Computed values

We ran DFT (PBE) on BaSrZrMnO₆ (Pmmm) (remark: not the ground state) and found that its mean atomic volume is 13 Å³ per atom.
We ran DFT (PBEsol) on In2Ga4N3As3 (Cm) and found that its VRH shear modulus G is 35.64 GPa, its Hill-averaged Young's modulus is 92.68 GPa and its Voigt-Reuss-Hill Poisson ratio ν_VRH is 0.300.
When the (1 1 0) surface of CsCl-type TiRu (12.9 Å thick film) is calculated with DFT-LDA, the N(E) within ~0.2 eV of E_F is 0.638 states/eV per atom.
We ran DFT (PBEsol) on the (1 0 0) surface of Ga₃N₂As (Imm2) (3.4 Å thick film) and found that its conduction band minimum below the vacuum level is 3.3 eV.
When Ag substituting for Si in TiSiO4 (I-4) (1 in 4) is calculated with DFT (PBE), the net spin magnetization integrated over the cell is 1 μB and the largest atomic spin magnetic moment is 0.098 μB.
When the (10-10) surface of InN (15.5 Å thick film) is calculated with hybrid DFT (HSE06), the E_vac − E_VBM is 5.6 eV.
When the (11-20) surface of CdZn₄S₄Se (R3m) (5.8 Å thick film) is calculated with DFT (PBEsol), the mean nearest-neighbour distance is 2.303 Å, the z_max − z_min of the slab's atomic positions is 4.466 Å and the shortest interatomic distance is 2.246 Å.
When Bi incorporated on the Te sublattice (Bi_Te) in wurtzite BeTe (doped with 5.56% bismuth) is calculated with DFT (r2SCAN), the theoretical widest gap in the density of states around E_F is 2.143 eV and the theoretical gap between the highest occupied and lowest unoccupied levels is 0.000 eV. In the lab, undoped BeTe (zinc blende, F-43m) shows a band gap of 2.8 eV (300 K, indirect, optical reflection).
When a freestanding sheet of HfZrSe₂Te₂ (P2/m) (2 ML) is calculated with DFT (PBEsol), the WF is 5.0 eV.
We ran LDA (VWN) on the (1 0 0) surface of CuAuSn (I4/mmm) (8.1 Å thick film) (remark: doubtful: the k-mesh, or the interpolation on it, may be too coarse) and found that its N(E) within ~0.2 eV of E_F is 0.330 states/eV per atom.
When the (1 1 0) surface of ordered KBr₀.₅I₀.₅ (P4/mmm) (11.9 Å thick film) is calculated with DFT (PBE), the conduction band minimum below the vacuum level is 2.0 eV.
We ran DFT (PBEsol) on the (1 0 0) surface of Ti₃MoSi₂C₆ (C2) (14.5 Å thick film) and found that its WF is 3.9 eV.
We ran MACE-MPA-0 (machine-learned potential) on NbW2Mo3 (Amm2) and found that its mean atomic volume is 16 Å³ per atom.
We ran DFT (r2SCAN) on the (11-20) surface of In4NP3 (R3m) (6.1 Å film) and found that its E_vac − E_VBM is 5.3 eV.
When a freestanding sheet of Sc₃BiSb₄Se₄Te₈ is calculated with hybrid DFT (HSE06), the theoretical band gap is 1.3 eV.
We ran DFT (PBEsol) on CaCu5-type GdCo₅ (remark: not the ground state) and found that its mean atomic volume is 13 Å³ per atom. When it is measured, the volume is 14.16 Å³/atom (diffraction).
We ran rSCAN on SrCaPCl (P4/mmm) and found that its harmonic average of the effective mass of holes over crystal directions is 0.231 m0.
When the (1 1 0) surface of GaAs (16.0 Å thick film) is calculated with PET-MAD-S 1.6+D3(BJ) (machine-learned potential), the specific surface energy is 0.8 J m-2. In experiments on the (110) surface of GaAs (F-43m), the surface energy is 0.76 J/m² ((110) face, fracture surface energy).
We ran DFT (PBEsol) on the (010) surface of Ga3As2Sb (Imm2) (12.4 Å film) and found that its mean nearest-neighbour distance is 2.483 Å, its z_max − z_min of the slab's atomic positions is 10.81 Å and its shortest interatomic distance is 2.455 Å.
We ran DFT (PBEsol) on ordered PdGe₀.₅Si₀.₅ (Pmn2₁) and found that its mean atomic volume is 15 Å³ per atom.
We ran DFT (PBE) on the (0 1 0) surface of ordered W₀.₆Mo₀.₄ (Fmmm) (6.7 Å thick film) and found that its N(E) within ~0.2 eV of E_F is 0.985 states/eV per atom.
We ran DFT (PBEsol) on a neutral Al vacancy (next to 3 As and 1 P) in Al2PAs (R3m) (28-atom cell, from the pure elements) and found that its ΔE_f is 4.2 eV.
When the (0001) surface of ilmenite MgSnO₃ (9.5 Å thick film) is calculated with rigid-ion Morse (force field), the specific surface energy is 1.0 J m-2.
When the (1 1 0) surface of β-cristobalite SiO₂ (I-42d) (7.1 Å thick film) is calculated with HSEsol, the theoretical E_g (direct) is 5.365 eV. In the lab, bulk SiO2 (P42/mnm) shows an optical gap of 8.75 eV (single crystal, 290 K, optical absorption threshold).
We ran DFT (PBEsol) on Ag incorporated on the Ni sublattice (Ag_Ni) (site 2 of 2) in IrPtNi₂Si₄ (Pm) (1 of 8 replaced) and found that its substitution energy is 1.9 eV.
We ran DFT (r2SCAN) on ordered CdS₀.₈Se₀.₂ (R3m) and found that its a is 4.191 Å, its c is 51.38 Å, its D_calc is 4.904 g/cm³, its mean nearest-neighbour distance is 2.554 Å and its shortest interatomic distance is 2.540 Å.
We ran PET-OMat-S (machine-learned potential) on CoNiGeSi (P2₁) (remark: without LO-TO splitting) and found that its highest optical phonon frequency at Γ is 369 cm-1.
When a sheet of 2H-MoTe2 (P63/mmc) (2 layers) is calculated with DFT (PBEsol), the E_vac − E_VBM is 4.9 eV. When MoTe2 (P63/mmc) is measured, the ionisation energy is 4.9 eV ((0001) face, photoemission).
We ran DFT (PBEsol) on a freestanding sheet of Ge₄H (H → Br in the outermost H layer) and found that its theoretical E_g (direct) is 0.190 eV.
When a neutral vacancy on the Ga sublattice (V_Ga) in GaAlPSb (R3m) (28-atom supercell, -2.25% in-plane biaxial strain, (0001)-oriented in the ordered crystal's frame) is calculated with DFT (PBEsol), the N(E) within ~0.4 eV of E_F is 0.234 states/eV per atom.
We ran DFT (PBE) on a neutral vacancy on the N sublattice (V_N) (site 2 of 4) in Sc₃Al₂GaN₆ (R3) (24-atom supercell) and found that its net spin magnetization integrated over the cell is 0.995 μB and its largest atomic spin magnetic moment is 0.081 μB.
We ran DFT (PBE) on ordered AlP₀.₁₂₅As₀.₈₇₅ (Cm) and found that its ΔH_f is -0.5 eV/atom.